Calculated properties

CeNiGe<sub>2</sub> in Cmcm, no. 63 by DFT-r2SCAN => D(E<sub>F</sub>) 0.71 per eV per atom
Sc2ZrGa2 in P4/mbm by DFT-r2SCAN => unscreened free-electron (Drude) plasma energy 3.77 eV, minimum unscreened plasma energy over polarizations 2.53 eV, energy of the lowest plasmon mode 15.07 eV, plasmonic FOM (−Re ε/Im ε) at 633 nm 0.16, solar absorptivity of the opaque material 46 %, visible light transmittance of a 10 nm film 39 %
C<sub>17</sub>H<sub>18</sub>Br<sub>2</sub>N<sub>2</sub>O in C2/c, no. 15 by r²SCAN+rVV10 shifted to the HSE06 gap => refractive index n (λ → ∞) 1.89, high-frequency dielectric constant ε<sub>∞</sub> 3.58, index of refraction at 589 nm 2.02, birefringence Δn at long wavelengths 0.527, birefringence (λ = 589 nm) 0.740, Abbe value 6.2
NaV<sub>2</sub>Cl<sub>6</sub> in C2/m, no. 12 by r²SCAN+U => d<sub>NN</sub>(V–Cl) 2.43 Å, d<sub>NN</sub>(Na–Cl) 2.82 Å
BaAsF in C2/m, no. 12 by r²SCAN+rVV10 => unscreened free-electron (Drude) plasma energy 2.47 eV, minimum unscreened plasma energy over polarizations 0.37 eV, energy of the lowest plasmon mode 7.74 eV, interband absorption edge 0.41 eV, solar absorptivity of the opaque material 67 %, visible light transmittance of a 10 nm film 45 %
SrPdGe<sub>2</sub>Si in I4mm, no. 107 by DFT-r2SCAN => Drude plasma energy ħΩ_p 5.33 eV, Fermi velocity v<sub>F</sub> (rms) 8.06 ×10⁵ m/s, ρ·λ 14.9 ×10⁻¹⁶ Ω m², minimum plasma energy ħω_p 4.42 eV, highest plasma frequency ω<sub>p</sub> in any direction 5.73 eV, ρλ along the most favorable axis 13.6 ×10⁻¹⁶ Ω m²
Li2CO3 in P63/mcm by DFT-HSE06 => calculated direct band gap 6.32 eV, calculated band gap in the presence of spin-orbit coupling 5.79 eV [observed: Li2CO3 (C2/c): optical gap = 7.5 eV (roughly, between 7.1 and 7.6 eV by the onset's assumed shape, at 295 K, by reflection electron energy loss spectroscopy)]
Cs<sub>2</sub>GeI<sub>2</sub>Br<sub>2</sub> in I4/mmm, no. 139 by DFT-HSE06 => calculated E<sub>gap</sub> 1.76 eV
Au3In2Sb in Cmcm by DFT-HSE06 => calculated E<sub>gap</sub> 0.00 eV
Y<sub>3</sub>MgPd<sub>12</sub> in P4/mmm, no. 123 by DFT-r2SCAN => average Bader volume of Y 13.1 Å^3, average Bader volume of Mg 5.5 Å^3, average Bader volume of Pd 18.5 Å^3
Sc2TaRu3 in Cmmm by DFT-r2SCAN => absolute value of the nuclear quadrupole coupling constant of tantalum 516 MHz, highest-frequency Ta NQR line 109 MHz
Sc3MgAl2 in P4/mmm by DFT-r2SCAN => number of 3d electrons per scandium atom in filled states 2.0, barycentre of the filled part of the Sc 3d band referenced to the Fermi energy -1.48 eV, number of 3p electrons per aluminum atom in filled states 2.5, barycentre of the filled part of the Al 3p band referenced to the Fermi energy -2.49 eV
Zr2NiIr3Si4 in P-4m2 by DFT-r2SCAN => interband imaginary permittivity ε″ at 0.5 eV 59, interband imaginary permittivity ε″ at 0.75 eV 38, interband imaginary permittivity ε″ at 1 eV 27, interband imaginary permittivity ε″ at 1.25 eV 26, interband imaginary permittivity ε″ at 1.5 eV 24, interband imaginary permittivity ε″ at 2 eV 17
K<sub>3</sub>LiIr<sub>2</sub>O<sub>9</sub> in P6<sub>3</sub>/mmc, no. 194 by DFT-r2SCAN => V/N 13.5 Å³ per atom
Ho<sub>6</sub>FeBi<sub>2</sub> in P-62m, no. 189 by r²SCAN+rVV10 => stiffness coefficient c<sub>11</sub> 110 GPa, stiffness coefficient c<sub>12</sub> 39.6 GPa, stiffness coefficient c<sub>13</sub> 44.5 GPa, stiffness coefficient c<sub>33</sub> 85.7 GPa, stiffness coefficient c<sub>44</sub> 49.1 GPa
NaAg2US4 in I-4m2 by DFT-r2SCAN => sodium electric field gradient (V<sub>zz</sub>) 0.35 ×10²¹ V/m², sodium electric field gradient (EFG) asymmetry parameter 0.00, absolute value of the nuclear quadrupole coupling constant of sodium 0.880 MHz, highest-frequency Na NQR line 0.440 MHz